First-principles data

Crystal  Symmetry  Theory  Result  lab value
Pd4GeSi3  Pm  PBE  calculated density 7.836 g/cm³; mean nearest-neighbor separation 2.466 angstrom; a-axis lattice constant 5.667 angstrom; unit-cell edge length b 3.506 angstrom; length of lattice vector c 6.214 angstrom; lattice angle β of the conventional cell 90.03 °  -
CdHgMgTe₃  Imm2  r2SCAN  calculated density 5.723 g/cm³; mean nearest-neighbor separation 2.818 angstrom; mean separation ⟨d⟩ between magnesium and its 4 closest neighbors 2.797 angstrom  -
orthorhombic-I ZrO₂  -  PBEsol  calculated density 5.848 g/cm³; mean nearest-neighbor separation 2.104 angstrom; a-axis lattice constant 5.194 angstrom; unit-cell edge length b 5.296 angstrom; length of lattice vector c 10.17 angstrom; mean separation ⟨d⟩ between zirconium and its 7 closest neighbors 2.152 angstrom  a = 10.086, b = 5.261, c = 5.091 Å (powder, time-of-flight neutron diffraction, on the paper's own axes); ZrO2 (baddeleyite, P21/c): density 5.89 g/cm³
ordered Ga₀.₅Al₀.₅P  Cm  PBEsol  calculated density 3.246 g/cm³; mean nearest-neighbor separation 2.360 angstrom; a-axis lattice constant 16.79 angstrom; unit-cell edge length b 3.860 angstrom; length of lattice vector c 7.720 angstrom; lattice angle β of the conventional cell 103.3 °  -
YMn₆Sn₂Si₂Ge₂  P6/mmm  PBE  calculated density 7.191 g/cm³; mean nearest-neighbor separation 2.599 angstrom; a-axis lattice constant 5.195 angstrom; length of lattice vector c 8.472 angstrom; mean separation ⟨d⟩ between tin and its 8 closest neighbors 2.758 angstrom; mean separation ⟨d⟩ between silicon and its 8 closest neighbors 2.749 angstrom  -
ordered Ga₀.₇₅Al₀.₂₅As  Pm  PBEsol  calculated density 4.885 g/cm³; mean nearest-neighbor separation 2.451 angstrom; a-axis lattice constant 6.585 angstrom; unit-cell edge length b 3.996 angstrom; length of lattice vector c 6.921 angstrom; lattice angle β of the conventional cell 90.02 °  -
ordered Mg₀.₇₅Zn₀.₂₅Se  Pm3̄m  PBE  calculated density 4.591 g/cm³; mean nearest-neighbor separation 2.738 angstrom; a-axis lattice constant 5.477 angstrom; mean separation ⟨d⟩ between magnesium and its 6 closest neighbors 2.738 angstrom; mean separation ⟨d⟩ between zinc and its 6 closest neighbors 2.738 angstrom  -
ordered Sr₀.₇₅Ca₀.₂₅Mg₂  P3m1  PBE  calculated density 2.251 g/cm³; mean nearest-neighbor separation 3.333 angstrom; a-axis lattice constant 6.425 angstrom; length of lattice vector c 10.27 angstrom; mean separation ⟨d⟩ between calcium and its 16 closest neighbors 3.766 angstrom; mean separation ⟨d⟩ between strontium and its 16 closest neighbors 3.785 angstrom  -
Th2Se3S3  Pm  r²SCAN+D3(BJ)  calculated density 6.013 g/cm³; mean nearest-neighbor separation 2.555 angstrom; a-axis lattice constant 5.597 angstrom; unit-cell edge length b 4.194 angstrom; length of lattice vector c 9.440 angstrom; lattice angle β of the conventional cell 96.54 °  -
ordered Sn₀.₃₇₅Si₀.₅Ge₀.₁₂₅  Cm  r2SCAN  calculated density 4.388 g/cm³; mean nearest-neighbor separation 2.486 angstrom; a-axis lattice constant 15.56 angstrom; unit-cell edge length b 4.118 angstrom; length of lattice vector c 7.192 angstrom; lattice angle β of the conventional cell 117.3 °  -
BiSb₃S₆  Cm  r²SCAN+D3(BJ)  calculated density 4.982 g/cm³; mean nearest-neighbor separation 2.513 angstrom; a-axis lattice constant 14.43 angstrom; unit-cell edge length b 3.821 angstrom; length of lattice vector c 9.338 angstrom; lattice angle β of the conventional cell 96.83 °  -
ordered Sc₃Mg₀.₅Cd₀.₅C  Fm3̄m  PBEsol  calculated density 3.806 g/cm³; mean nearest-neighbor separation 2.461 angstrom; a-axis lattice constant 9.091 angstrom; mean separation ⟨d⟩ between cadmium and its 12 closest neighbors 3.214 angstrom; mean separation ⟨d⟩ between magnesium and its 12 closest neighbors 3.214 angstrom  -
HfMn₂  P6₃/mmc  PBEsol  calculated density 11.81 g/cm³; mean nearest-neighbor separation 2.532 angstrom; a-axis lattice constant 4.830 angstrom; length of lattice vector c 8.024 angstrom; mean separation ⟨d⟩ between hafnium and its 16 closest neighbors 2.877 angstrom  a = 4.995, c = 8.213 Å (MgZn2 type, X-ray powder diffraction)
ordered Ta₁.₅Nb₁.₅CN₂  C2  PBE  calculated density 10.59 g/cm³; mean nearest-neighbor separation 2.099 angstrom; a-axis lattice constant 10.81 angstrom; unit-cell edge length b 5.301 angstrom; length of lattice vector c 5.872 angstrom; lattice angle β of the conventional cell 122.9 °  -
Cd₂SiO₄  Pbam  PBEsol  calculated density 6.931 g/cm³; mean nearest-neighbor separation 1.940 angstrom; a-axis lattice constant 5.421 angstrom; unit-cell edge length b 9.632 angstrom; length of lattice vector c 2.908 angstrom; mean separation ⟨d⟩ between silicon and its 6 closest neighbors 1.846 angstrom  -
ordered Na₀.₅Li₀.₅Ta₀.₅Nb₀.₅O₃  Cm  PBE  calculated density 4.199 g/cm³; mean nearest-neighbor separation 1.931 angstrom; mean separation ⟨d⟩ between lithium and its 4 closest neighbors 2.079 angstrom; mean separation ⟨d⟩ between sodium and its 4 closest neighbors 2.300 angstrom  -